First-principles data

We ran DFT-HSE06 on Al3 Au1 In2 Sc3 [P-62m, #189] and found that its density of states within about 0.2 eV of the Fermi energy is 0.336 states/eV per atom.
When Al5 N6 Sc1 [P31m, #157] is calculated with DFT-PBEsol, the n_∞ (orientational average) is 2.245 and the Δn (n_e − n_o) is 0.046.
We ran HSE06+D3(BJ) on In2 S3 Sb2 Se3 [R3m, #160] (-1% (0001) biaxial strain) and found that its average volume per atom is 23.4 Å^3/atom.
As measured, unstrained H2CdO2 (P-3m1) has a highest zone-centre phonon of 3607 cm⁻¹ (powder, infrared absorption). When monoclinic H2CdO2 (+3% equibiaxial strain in (001), other strain components zero) is calculated with DFT-r2SCAN (remark: without LO-TO splitting), the highest phonon wavenumber at q = 0 (without LO–TO splitting) is 3768 cm-1.
When HfZr2TiN4 [Pmmm] is calculated with DFT-HSE06, the calculated E_g is 0.00 eV.
We ran DFT-PBEsol on CuHf2Sb3 [P-4m2] and found that its bulk modulus K is 107 GPa.
We ran DFT-r2SCAN on Ba1 Be2 N2 [I4/mcm, #140] and found that its polycrystalline shear modulus in the Voigt-Reuss-Hill approximation is 64.47 GPa, its VRH Young's modulus is 160.7 GPa, its second-order elastic constant C11 is 234.4 GPa, its second-order elastic constant C12 is 136.3 GPa and its second-order elastic constant C13 is 32.07 GPa.
We ran PBEsol+SOC on B1 Li1 [P63/mmc, #194] (same cell size and shape as IrB) (remark: without LO-TO splitting) and found that its highest phonon wavenumber at q = 0 (without LO–TO splitting) is 595 cm-1.
When Al1 Ga1 Ge2 Ta8 [P422, #89] is calculated with optB88-vdW, the density of states within about 0.4 eV of the Fermi energy is 0.605 states/eV per atom.
We ran DFT-r2SCAN on P2 Sb1 Se1 Y4 [P2/m, #10] and found that its lowest zone-center optical phonon frequency (negative if imaginary) is 93.35 cm-1.
Experiment gives Hg1 I1 (I4/mmm) a band gap of 2.37 eV (at 300 K, by optical absorption, on a single crystal). We ran rVV10 on Hg1 I1 [I4/mmm, #139] (remark: doubtful) and found that its calculated E_g is 1.16 eV.
We ran SCAN on Ag1 Si1 Y2 [Amm2, #38] and found that its average volume per atom is 23.5 Å^3/atom.
When Ba1 Eu4 Mg1 [P4/mmm, #123] is calculated with DFT-PBEsol (remark: without LO-TO splitting), the highest phonon wavenumber at q = 0 (without LO–TO splitting) is 185 cm-1.
When ZnSnBi2 [I-42d] (-0.75% uniaxial strain along [001]) is calculated with DFT-PBEsol (remark: without LO-TO splitting), the highest phonon wavenumber at q = 0 (without LO–TO splitting) is 170 cm-1.
We ran DFT (LDA) on Cd2 Co1 Mg1 O4 [R3m, #160] (remark: not the ground state; doubtful: it includes the strain energy of another functional's geometry) and found that its E_f is -1.35 eV/atom.
When Al5 As3 P2 [I-4m2, #119] (+2% (110) biaxial strain) is calculated with BLYP, the one-third of the trace of the high-frequency dielectric tensor is 8.619 and the n_∞ (orientational average) is 2.936.
When Hg2 O1 S1 [Cm, #8] is calculated with DFT-r2SCAN, the lattice constant a is 13.28 Å, the b-axis lattice constant is 3.897 Å, the c lattice constant is 6.546 Å, the ρ is 9.036 g/cm³, the ⟨d_NN⟩ is 2.289 Å and the lattice angle β of the conventional cell is 102.9 deg.
We ran DD-RSH-CAM on Al1 B1 In2 N4 [I-4, #82] (ε_[110] = +2%, uniaxial) and found that its calculated lowest direct bandgap is 2.672 eV.
We ran DFT-HSE06 on Al6 In1 N7 [R3m, #160] ([0001] axis strained by +1%, remaining dimensions unchanged) and found that its calculated lowest direct bandgap is 2.423 eV.
When In3Ga2As5 [R3m] (+3% biaxial strain in the (0001) plane) is calculated with DFT-r2SCAN, the lowest zone-center optical phonon frequency (negative if imaginary) is 35.22 cm-1.
We ran GFN1-xTB (tight binding) on As1 In4 P3 [P3m1, #156] (ε_[0001] = +2.4%, uniaxial) (remark: without LO-TO splitting) and found that its highest phonon wavenumber at q = 0 (without LO–TO splitting) is 335 cm-1.
We ran DFT-PBEsol on Al1 Cd1 Ga2 La1 [I-4m2, #119] and found that its density of states within about 0.2 eV of the Fermi energy is 0.439 states/eV per atom, its polycrystalline shear modulus in the Voigt-Reuss-Hill approximation is 41.09 GPa, its VRH Young's modulus is 104.5 GPa, its second-order elastic constant C11 is 130.5 GPa, its second-order elastic constant C12 is 37.81 GPa and its second-order elastic constant C13 is 57.11 GPa.
We ran DFT-PBEsol on Bi1 O4 Ta1 [I41/a, #88] and found that its lowest zone-center optical phonon frequency (negative if imaginary) is 50.38 cm-1.
We ran DFT-PBEsol on Mo1 N6 Ta5 [Imm2, #44] (remark: without LO-TO splitting) and found that its highest phonon wavenumber at q = 0 (without LO–TO splitting) is 699 cm-1.
When Ca3AuN [Pm-3m] (-2.4% uniaxial strain along [001]) is calculated with DFT-r2SCAN (remark: without LO-TO splitting), the highest phonon wavenumber at q = 0 (without LO–TO splitting) is 400 cm-1.
When TlLiCd3O4 [Cm] is calculated with DFT-r2SCAN, the m_e* is 0.57 m₀.
Experiment gives Pt1 Sn1 (B8_1, P63/mmc) a band gap of 0 eV (a metal, no gap). We ran DFT-PBEsol on Pt1 Sn1 [P213, #198] and found that its calculated E_g is 0.00 eV.
When C1 Ge1 Si6 Sn4 [C2, #5] is calculated with DFT (LDA), the density of states within about 0.4 eV of the Fermi energy is 0.148 states/eV per atom.
We ran DFT (LDA) on In4 Se7 Sn1 [P-3m1, #164] (remark: doubtful: it includes the strain energy of another functional's geometry) and found that its E_f is -0.46 eV/atom.
Measurements on Bi1 In1 (P4/nmm) find a volume of 29.88 Å³/atom (diffraction). When Bi1 In1 [F-43m, #216] is calculated with WC, the average volume per atom is 38.5 Å^3/atom.
We ran vdW-DF3-opt2 on GeCu [P63/mmc] and found that its density of states within about 0.2 eV of the Fermi energy is 0.344 states/eV per atom.
We ran r2SCAN+rVV10 on Ag1 Al1 Se4 Si1 [I-4, #82] and found that its average volume per atom is 24.2 Å^3/atom.